r2SCAN+D3(BJ) predicts that Na2Li2BaSr3H12 (P-4m2) (remark: doubtful: it includes the strain energy of another functional's geometry) has an energy of mixing from NaLiBa2H6 and NaLiSr2H6 in the Fm-3m structure of 3.719 meV/atom.

DFT-PBEsol gives a film with its surfaces parallel to the (001) planes of Sc2InN3 (~10 Å slab cut parallel to {110} of the cubic parent structure, with Y occupying the outermost Sc sites) a calculated smallest direct gap of 0.578 eV.

DFT (LDA) gives zinc incorporated on the gallium sublattice (Zn_Ga) in In2GaAs2Sb (P3m1) (1 out of 4) a density of states within about 0.4 eV of the Fermi level of 0.124 states/eV per atom.

DFT-PBEsol predicts that the (001) surface of InVO3 (Pnma) (7.8 Å film) has a mean distance to the nearest neighbour of 1.952 Å, a distance between the film's outermost nuclei of 7.399 Å and a shortest distance between two atoms of 1.763 Å.

r2SCAN+rVV10 predicts that Sc2InGaO6 (R3) has a highest zone-centre vibration of the computed cell of 660.9 cm⁻¹ and an energy of mixing from ScInO3 and ScGaO3 in the R-3 structure of 7.401 meV/atom.

DFT-PBEsol gives HfZrTiN3 (Imm2) a density of states within about 0.2 eV of the Fermi level of 0.379 states/eV per atom.

DFT-r2SCAN gives the (11-20) facet of In2PAs (R3m) (4.2 Å thin film) a surface energy of 0.52 J/m².

PW91 predicts that the (111) facet of CaSr3 (Pm-3m) (13.6 Å thin film) has a surface energy of 0.49 J/m².

DFT-r2SCAN gives the (110) facet of SrZn2Ag (P4/mmm) (4.9 Å thin film) a work function of 3.03 eV.

DFT-r2SCAN predicts that a neutral Te vacancy (next to 4 Mg) in Mg2ZnSTe2 (P3m1) (24-atom cell) has a mean outward shift of the defect site's first shell of neighbours of -0.343 Å and a largest shift of a host atom of 0.379 Å.

DFT-PBE predicts that Hf2TiN3 (I4/mmm) has a density of states within about 0.4 eV of the Fermi level of 0.356 states/eV per atom.

DFT-PBEsol gives the (11-20) surface of RhCo (P-6m2) (5.3 Å film) a work function of 4.63 eV.

DFT (LDA) predicts that the (110) facet of bcc In (10.7 Å thin film) (remark: doubtful) has a density of states within about 0.2 eV of the Fermi level of 0.457 states/eV per atom.

DFT-HSE06 gives a neutral vacancy on the cadmium sublattice (V_Cd) in CdZn2Se3 (P3m1) (periodic cell with 24 atoms) a calculated widest gap near the Fermi level of 1.387 eV, a calculated gap between filled and empty levels of 0.000 eV and a largest spin moment on one atom of 0.285 μB.

SevenNet-0 (machine-learned potential) gives palladium incorporated on the nickel sublattice (Pd_Ni) in CoNiCu4 (R-3m) (1 out of 4) (remark: doubtful: it relaxed to a cell whose proportions differ from the given one's by over 8%) a substitution energy of -0.59 eV.

DFT-PBE predicts that Sn2GeC2Si7 (Cm) has a mean distance from Ge to its 4 nearest neighbours of 2.413 Å and a mean distance from C to its 4 nearest neighbours of 2.102 Å.

PET-OMAD-S (machine-learned potential) gives the (11-20) facet of TaPbSe2 (P-6m2) (5.1 Å thin film) a surface energy of 0.92 J/m².

DFT-r2SCAN predicts that lead incorporated on the platinum sublattice (Pb_Pt) in fluorite-type PtGa2 (Fm-3m) (1 out of 8) (remark: doubtful) has a substitution energy of 2.45 eV.

DFT-PBE predicts that a neutral vacancy on the niobium sublattice (V_Nb) (site 2 of 3) in TaNb3P4 (Pm) (periodic cell with 32 atoms) has a density of states within about 0.4 eV of the Fermi level of 0.582 states/eV per atom.

DFT-PBEsol predicts that Al3GaPSb3 (Amm2) (remark: doubtful) has a shear modulus (Hill average) of 28.47 GPa, a Young's modulus (Hill average) of 73.27 GPa, a Poisson's ratio (Hill average) of 0.287, a Vickers hardness (empirical estimate) of 4.299 GPa, a longitudinal speed of sound in a polycrystal of 4.747 km/s and a transverse speed of sound in a polycrystal of 2.595 km/s.

DFT-PBEsol predicts that selenium incorporated on the phosphorus sublattice (Se_P) in Al2AsP (P-4m2) (1 out of 8) (remark: doubtful) has a substitution energy of 0.54 eV.

rigid-ion Morse (force field) predicts that Ba3SrZr2Sn2O12 (I4mm) (remark: doubtful: the cell and its end members may not have kept one structure) has an energy of mixing from Ba2ZrSnO6 and Sr2ZrSnO6 in the P4/mmm structure of 0.529 meV/atom.

DFT-PBEsol gives bismuth incorporated on the silicon sublattice (Bi_Si) (site 2 of 4) in TiTaSi4 (P21/m) (with 3.12% bismuth) a density of states within about 0.4 eV of the Fermi level of 0.434 states/eV per atom.

DFT-r2SCAN predicts that the (110) facet of β-cristobalite SiO2 (I-42d) (8.8 Å thin film) has a surface energy of 2.20 J/m². When SiO2 (amorphous) is measured, the mean surface energy is 0.259 J/m² (296 K, surface enthalpy, dried precipitated silica gel, heat of solution calorimetry).

DFT-PBE predicts that a neutral vacancy on the indium sublattice (V_In) in PdIn (P4/mmm) (biaxially strained by +1% in the (001) plane, cell of 32 atoms) has a density of states within about 0.4 eV of the Fermi level of 0.389 states/eV per atom.

DFT (LDA) gives arsenic incorporated on the selenium sublattice (As_Se) in a sheet of SiSSe (1 out of 12) (remark: doubtful) a substitution energy of 1.79 eV.

DFT (LDA) predicts that hafnium incorporated on the zirconium sublattice (Hf_Zr) (site 3 of 3) in Zr3WTiC5 (R3m) (with 16.7% hafnium) has a density of states within about 0.4 eV of the Fermi level of 0.253 states/eV per atom.

DFT-PBEsol gives zinc-blende InBi a lattice constant a of 6.702 Å, a density of 7.144 g/cm³, a mean distance to the nearest neighbour of 2.902 Å and a shortest distance between two atoms of 2.902 Å.

PBE0@PBE gives a two-dimensional crystal of α-GeSe (1-layer slab) an ionization potential of 5.05 eV. In experiments on GeSe (orthorhombic (GeS-type, Pnma)), the ionisation energy is 5.47 eV (photoemission).

DFT-PBE predicts that HfZrSi2S2 (Imma) has a density of 6.363 g/cm³, a mean distance to the nearest neighbour of 2.605 Å, a lattice constant a of 5.001 Å, a lattice constant b of 5.002 Å, a lattice constant c of 16.27 Å and a mean distance from Zr to its 9 nearest neighbours of 2.750 Å.

DFT (LDA) predicts that Sn substituting for Bi in a sheet of BiSbSeTe2 (1 in 4) has a work function of 4.91 eV.

DFT-PBEsol predicts that the (100) surface of Ag3Al4 (C2/m) (5.7 Å film) has a mean distance to the nearest neighbour of 2.693 Å, a distance between the film's outermost nuclei of 4.733 Å and a shortest distance between two atoms of 2.655 Å.